Simulation summary

## MoTaC₂ (space group R3̄m)
PBEsol results
volume: 10.6 Å³ per atom

## Al₂Ga₂Se₃S (space group P3m1), pressure: 6 GPa
LDA results
volume: 20.4 Å³ per atom

## B8NAs4Sb3 (space group P3m1)
PBEsol results
volume: 14.4 Å³ per atom

## α-quartz SiO₂ (space group P3₂21)
non-SCC DFTB (tight binding) results
volume: 12.3 Å³ per atom
experiment: volume = 12.57 Å³/atom (diffraction)

## skutterudite CoSb₃, +1.5% strain applied along the [111] axis
MACE-MPA-0 (machine-learned potential) results
volume: 23.9 Å³ per atom
experiment: unstrained CoSb3 (Im-3): volume = 23.69 Å³/atom (diffraction)

## Al₂Cu₃S₆ (space group R3)
SevenNet-l3i5 (machine-learned potential) results
volume: 19.7 Å³ per atom

## NiAs-type BaO, biaxially strained by -0.5% in the (0001) plane
PBE+SOC results
volume: 20.8 Å³ per atom

## AgInTe2 (space group R3m), -0.8% biaxial strain in the (11-20) plane
PBEsol results
volume: 26.5 Å³ per atom
experiment: unstrained AgInTe2 (I-42d): volume = 33.02 Å³/atom (diffraction)

## Ge₂SSe (space group P4/mmm)
PBEsol results
volume: 20.3 Å³ per atom

## SnZnTe2 (space group R-3m), at 4 GPa
MACE-MPA-0 (machine-learned potential) results
volume: 26.0 Å³ per atom

## RbBe2BO3F2 (space group R32)
PBE results
volume: 13.2 Å³ per atom
experiment: volume = 12.53 Å³/atom (293 K, diffraction)

## InBP₂ (space group P3m1)
PET-MAD-S 1.6 (machine-learned potential) results
volume: 18.1 Å³ per atom

## Nb₂LaCsO₇ (space group P4/mmm), +2% strain applied along the [100] axis
PBE results
volume: 16.3 Å³ per atom
experiment: unstrained Nb2LaCsO7 (P4/mmm): volume = 15.49 Å³/atom (296 K, diffraction)

## HfO2 (space group P42/nmc), at 5 GPa
PBEsol results
volume: 10.6 Å³ per atom
experiment: HfO2 (P21/c) at ambient pressure: volume = 11.53 Å³/atom (diffraction)

## PdCuNi₂Co₂ (space group P3m1), +1% strain applied along the [0001] axis
PBE results
volume: 12.0 Å³ per atom

## PdPtSe₂S₂ (space group P2₁)
rev-vdW-DF2 results
volume: 21.0 Å³ per atom